Simulation summary

Sn2HfTiO6 [Pmm2], on the lattice of Pb2HfTiO6 | PBE | theoretical energy gap 1.60 eV
PdCrO2 [C2/m, no. 12], uniaxial strain ∥ [010]: -1.5% | r²SCAN | near-Fermi-level density of states (DOS, window half-width ≈ 0.4 eV) 0.152 states/eV per atom | largest local magnetic moment (spin contribution) 2.239 μ_B; vs experiment: unstrained PdCrO2 (delafossite, R-3m): ordered moment 2.2 μB (single crystal, for Cr, 2 K, single-crystal neutron diffraction)
InCuOTe [Pmm2, no. 25], external pressure of 2 GPa | PET-OMAD-S (machine-learned potential) | volume 19.8 Å³ per atom
BiCu2Sn [Pmmn, no. 59] | PBE | volume 21.7 Å³ per atom
hexagonal ErSi2, -3% equibiaxial strain in (0001), other strain components zero | r²SCAN | largest local magnetic moment (spin contribution) 2.722 μ_B
hcp Mg, biaxially strained by -2.4% in the (11-20) plane | MACE-MPA-0 (machine-learned potential) | volume 22.2 Å³ per atom; vs experiment: unstrained Mg (P63/mmc): volume 23.79 Å³/atom (diffraction)
SrPd2As2 [P4/mmm, no. 123] | PBE+U | near-Fermi-level density of states (DOS, window half-width ≈ 0.2 eV) 0.406 states/eV per atom
Ag2HgIn2S5 [P3m1, no. 156] | optB88-vdW | volume 27.2 Å³ per atom
PbCaHf2O6 [P4/mmm], at 1.5 GPa | PBEsol | volume 13.5 Å³ per atom
rhombohedral perovskite LaGaO3 | HSE06 | theoretical smallest valence-to-conduction band gap at the same k-point 5.191 eV; vs experiment: LaGaO3 (orthorhombic perovskite, Pnma): band gap 4.4 eV
Sn2Pb3Si3 [P3m1, no. 156] | RPBE | formation enthalpy 0.39 eV/atom
Ge3Si [R3m, no. 160] | PBE | a 4.021 angstrom | cell length c 19.70 angstrom | crystallographic density Dx 4.443 g/cm^3 | ⟨dNN⟩ 2.446 angstrom